Computed values

Formula & Symmetry & System & measured & Method & Remark & Result \\
\hline
ZrHg & P4/mmm & - & volume 20.65 Å³/atom (diffraction) & PBE & - & volume 21 Å³ per atom \\
In$_2$TeSe$_4$ & No. 87 & - & - & HSE06 & - & theoretical least direct gap 2.21 eV \\
TlYSe$_2$ & No. 166 & - & - & HSE06 & - & theoretical band gap 1.8 eV \\
Na2SrMgV2O8 & P-3m1 & - & - & r2SCAN & - & net magnetic moment 0.0 μB per atom \\
NaYCl$_4$ & No. 143 & - & - & r2SCAN+rVV10 & - & volume 22 Å³ per atom \\
Hg$_2$Ti$_5$N$_4$ & No. 164 & - & - & r2SCAN & - & formation energy -1.5 eV per atom \\
KSrFe4As4 & P4/mmm & - & - & r2SCAN & - & formation energy -0.5 eV per atom \\
LuTaO$_4$ & No. 88 & - & LuTaO4 (phase not stated): density 9.75 g/cm³ & r2SCAN & - & density 9.74 g/cm³; energy above competing phases 15 meV/atom; cohesive energy 7.41 eV/atom \\
10^19.12 cm⁻³ Be-doped GaAs from growth at 1000 °C and anion share 0.38 & - & - & - & VASP (PBEsol with hybrid band edges) & in holes, at the solubility limit & log10 of the doping limit per cm³ 20.11 \\
germanium containing 10^20.3 gallium atoms per cm³ and grown at 850 °C & - & - & - & VASP (PBEsol with hybrid band edges) & - & log10 of the holes per cm³ 20.30; log10 of the compensating charge per cm³ 14.32 \\
NiFe$_2$As$_2$Te$_4$ & No. 14 & - & - & r2SCAN+rVV10 & - & formation energy -0.1 eV per atom \\
K$_2$Pt$_3$Tl$_5$ & No. 191 & - & - & r2SCAN & - & volume 36 Å³ per atom \\
K6CuBiO2 & Cmmm & - & - & r2SCAN+rVV10 & - & density 3.23 g/cm³; energy above competing phases 7 meV/atom; cohesive energy 2.72 eV/atom \\
Mn$_2$B & No. 140 & - & volume 9.29 Å³/atom (diffraction) & PBE & - & volume 9 Å³ per atom \\
NiPdBi$_2$ & No. 51 & - & - & r2SCAN & - & volume 21 Å³ per atom \\
LiAuF$_6$ & No. 148 & - & - & r2SCAN & - & electronic permittivity by r2SCAN 2.76 \\
BiSbBr$_6$ (01-15) surface & No. 146 & - & - & optB86b-vdW & - & surface energy 0.2 J/m² \\
NaAgO$_2$ & No. 12 & - & - & HSE06 & - & theoretical band gap 2.2 eV \\
Cs$_2$NaRhI$_6$ & No. 225 & - & - & r2SCAN+rVV10 & - & volume 39 Å³ per atom \\
10^19.8 cm⁻³ Zn-doped GaAs from growth at 695 °C and anion share 0.9 & - & - & - & our DFT code (r2SCAN) & in holes, at the solubility limit & log10 of the doping limit per cm³ 20.25 \\
Ta$_2$N$_3$ & No. 115 & - & - & r2SCAN & - & formation energy -1.2 eV per atom \\
Cu$_4$CdIn & No. 216 & - & - & r2SCAN & - & volume 14 Å³ per atom \\
TlAlSe$_2$ & No. 12 & - & - & HSE06+D3 & - & theoretical band gap 2.5 eV \\
C54 TiGe2 & Fddd & compare: elements & volume 15.97 Å³/atom (diffraction) & PBEsol & - & volume in PBEsol 15.50 Å³ per atom; formation energy in PBEsol -0.519 eV per atom \\
MgPd$_2$Sn & No. 225 & - & - & r2SCAN & - & density 8.85 g/cm³; energy above competing phases -19 meV/atom; cohesive energy 3.96 eV/atom; states at Fermi level 0.33 per eV per atom \\
Co$_2$TaIn (110) surface & No. 225 & - & - & r2SCAN & - & work function 4.6 eV \\
AcPtInSn$_2$ & No. 44 & - & - & r2SCAN & - & net magnetic moment 0.0 μB per atom \\
α-LaB$_3$O$_6$ & - & - & - & r2SCAN & - & formation energy -3.0 eV per atom \\
H–Si–O–Si(O)–F dimer structure & - & - & - & PBE & - & strain and crowding energy 0.60 eV per dimer; ionisation energy 5.87 eV \\
CaLa$_2$PtGe$_2$ (100) surface & No. 12 & - & - & r2SCAN & - & work function 2.4 eV \\
MgCu4Sn-type LaMgNi$_4$ & - & - & - & r2SCAN & - & density 7.48 g/cm³; energy above competing phases -12 meV/atom; cohesive energy 4.27 eV/atom; states at Fermi level 0.63 per eV per atom \\
2H-MoSe$_2$ & - & - & - & optB86b-vdW & - & volume 21 Å³ per atom \\